Task: estimate the optB88-vdW result for epsilon-dititanium nitride (P42/mnm) ((001) in-plane biaxial strain of -2.4%, no out-of-plane cell relaxation).
Answer: DOS within ~0.2 eV of E_F 0.489 states/eV per atom

Task: estimate the AM05 result for AlCu (Pm-3m) (at 8 GPa).
Answer: DOS within ~0.2 eV of E_F 0.287 states/eV per atom

Task: estimate the LAK result for monoclinic Hf3Zr2C2N3 (Cm) ((100)-plane biaxial strain: +3%).
Answer: DOS within ~0.2 eV of E_F 0.241 states/eV per atom

Q: What does LDA give for trigonal titanium(IV) sulfide (P-3m1) (remark: doubtful)?
A: The DOS within ~0.2 eV of E_F is 0.207 states/eV per atom.

Q: What does GGA-PBEsol give for BiFeO3 (R3c) (remark: not the ground state)?
A: The DOS within ~0.2 eV of E_F is 0.604 states/eV per atom, the spin polarisation of the electronic states near the Fermi level is -64.13 % and the largest local spin magnetic moment μ_spin is 2.791 μB.
Experimentally, it has an ordered moment of 4.11 μB (rhombohedrally distorted perovskite, single crystal, for Fe).

Task: estimate the r²SCAN result for rhombohedral ordered Sn3P0.5As1.5 (R-3m) (using the Cd6PAs3 cell parameters) (remark: doubtful).
Answer: DOS within ~0.2 eV of E_F 0.344 states/eV per atom

Q: What does GGA-PBEsol give for AuIn (P4/mmm) (started as P4/mmm)?
A: The DOS within ~0.2 eV of E_F is 0.282 states/eV per atom, the mean Fermi speed is 12.38 10⁵ m/s, the arithmetic mean of the Voigt and Reuss shear moduli is 18.40 GPa, the modulus of elasticity (Hill average) is 52.14 GPa, the second-order elastic constant C11 is 116.8 GPa and the second-order elastic constant C12 is 97.22 GPa.

Q: What does LDA give for tetragonal SrVO2Se (P4/mmm)?
A: The DOS within ~0.2 eV of E_F is 0.449 states/eV per atom.

Task: estimate the GGA-PBEsol result for rhombohedral cobalt monoaluminide (R-3m) (-0.75% [11-20] uniaxial strain).
Answer: DOS within ~0.2 eV of E_F 0.898 states/eV per atom, mean Fermi speed 3.455 10⁵ m/s, spin polarisation of the electronic states near the Fermi level -26.54 %, largest local spin magnetic moment μ_spin 0.636 μB, energy difference ΔE with respect to the unstrained lattice 0.365 meV atom⁻¹ and applied uniaxial stress (σ > 0 for tension) -1.234 GPa

Q: What does r²SCAN give for trigonal ZrSnTe4 (P3m1)?
A: The DOS within ~0.2 eV of E_F is 0.307 states/eV per atom.

Q: What does AM05 give for trigonal ordered Ge0.5Sn0.5Ta2C2 (P3m1)?
A: The DOS within ~0.2 eV of E_F is 0.293 states/eV per atom.

Task: estimate the LDA result for rhombohedral AgCu2Co2 (R3m).
Answer: DOS within ~0.2 eV of E_F 1.020 states/eV per atom, spin polarisation of the electronic states near the Fermi level -69.17 % and largest local spin magnetic moment μ_spin 1.737 μB

Task: estimate the LDA result for hexagonal TiNbN2 (P-6m2) (using the HfNbN2 cell parameters).
Answer: DOS within ~0.2 eV of E_F 0.530 states/eV per atom and mean Fermi speed 3.187 10⁵ m/s

Q: What does GGA-PBEsol give for tetragonal WCoSi4 (P4/mmm)?
A: The DOS within ~0.2 eV of E_F is 0.279 states/eV per atom.

Q: What does LDA (VWN) give for hexagonal PtSb (P63/mmc) (using the NiSb cell parameters)?
A: The DOS within ~0.2 eV of E_F is 0.329 states/eV per atom and the mean Fermi speed is 8.629 10⁵ m/s.

Q: What does GGA-PBE give for GaP (P-6m2)?
A: The DOS within ~0.2 eV of E_F is 0.396 states/eV per atom, the mean Fermi speed is 10.33 10⁵ m/s and the total energy per atom referenced to the zinc-blende (B3) structure is 535.4 meV atom⁻¹.

Q: What does rSCAN give for trigonal TiMoSe3Te (P3m1)?
A: The DOS within ~0.2 eV of E_F is 0.280 states/eV per atom.

Task: estimate the GGA-PBEsol result for TiAuLi2 (P4/mmm).
Answer: DOS within ~0.2 eV of E_F 0.720 states/eV per atom, mean Fermi speed 2.976 10⁵ m/s, spin polarisation of the electronic states near the Fermi level -2.04 % and largest local spin magnetic moment μ_spin 0.905 μB

Q: What does GGA-PBE give for TaMoGeSi3 (P4mm)?
A: The DOS within ~0.2 eV of E_F is 0.235 states/eV per atom.

Task: estimate the GGA-PBE result for anti-NiAs-type niobium mononitride (+3% [0001] uniaxial strain).
Answer: DOS within ~0.2 eV of E_F 0.192 states/eV per atom, mean Fermi speed 4.130 10⁵ m/s, energy difference ΔE with respect to the unstrained lattice 15.93 meV atom⁻¹ and applied uniaxial stress (σ > 0 for tension) 15.85 GPa

Q: What does MS2 give for PtPd3Ni2Si3 (Amm2) (+1% uniaxial strain along [100])?
A: The DOS within ~0.2 eV of E_F is 0.211 states/eV per atom.

Q: What does GGA-PBE give for rhombohedral Li2CdSnGa2 (R3m)?
A: The DOS within ~0.2 eV of E_F is 0.370 states/eV per atom, the arithmetic mean of the Voigt and Reuss shear moduli is 14.78 GPa, the modulus of elasticity (Hill average) is 38.90 GPa, the second-order elastic constant C11 is 53.00 GPa, the second-order elastic constant C12 is 29.38 GPa and the second-order elastic constant C13 is 23.00 GPa.

Task: estimate the LAK result for TiVMoN3 (P3m1) (at 6 GPa).
Answer: DOS within ~0.2 eV of E_F 0.458 states/eV per atom

Task: estimate the GGA-PBEsol result for orthorhombic Y2Mn2AlSb (Amm2).
Answer: DOS within ~0.2 eV of E_F 1.251 states/eV per atom, spin polarisation of the electronic states near the Fermi level -28.54 % and largest local spin magnetic moment μ_spin 2.792 μB